| Formula | Symmetry | System | Functional | Remark | Calculated bandgap energy [eV] | experiment |
|---|---|---|---|---|---|---|
| BiCeTe | P4/nmm, #129 | - | BEEF-vdW | - | 0.00 | - |
| C3H6N8 | P-1 | +2% biaxial strain in the (001) plane | r²SCAN+D4 | - | 4.44 | - |
| Pt4Si | P4/nmm, #129 | - | DFT-HSE06 | - | 0.00 | - |
| ScGaN2 | R-3m | on the lattice of InGaN2 | r²SCAN-L | - | 1.64 | - |
| ordered Mg0.25Cd0.25Hg0.5S | Pmm2, #25 | constrained to the MgCdHg2Se4 lattice | PBEsol+D3(BJ) | - | 0.31 | - |
| ZnHgMgSe3 | P6_3mc, #186 | at 6 gigapascals | DFT-HSE06 | - | 1.49 | - |
| Nb2SrO6 | P-31m, #162 | ε_biax = -0.8% in the (0001) plane | DD-r²SCANH | - | 6.32 | unstrained Nb2SrO6 (P21/c): band gap = 4.18 eV (powder, UV-vis diffuse reflectance absorption edge) |
| Br | Fmmm, #69 | - | r²SCAN0 | - | 2.70 | - |
| Mg3PbSeTe3 | Pmm2, #25 | - | DFT-HSE06 | - | 1.90 | - |
| FeSeO | P2_1/c, #14 | - | DFT-HSE06 | - | 3.02 | - |
| PbHg2ZnSe4 | R3m | - | DFT-HSE06 | - | 0.87 | - |
| Zn4FeMn | Immm, #71 | strained +1.12% in shear between [100] and [001] | DFT-r2SCAN | - | 0.00 | - |
| C6H8S4 | P1, #1 | at 4 gigapascals | r²SCAN+D3(BJ) | - | 2.04 | - |
| PuK2Cl6 | P-3m1, #164 | - | HLE17 | - | 0.74 | - |
| CoIrCr4Si2 | P-4m2, #115 | - | PBEsol+SOC | doubtful | 0.00 | - |
| Al6Se5S | P3m1, #156 | +3% (0001) biaxial strain, out-of-plane dimension fixed | DFT (LDA) | - | 1.14 | - |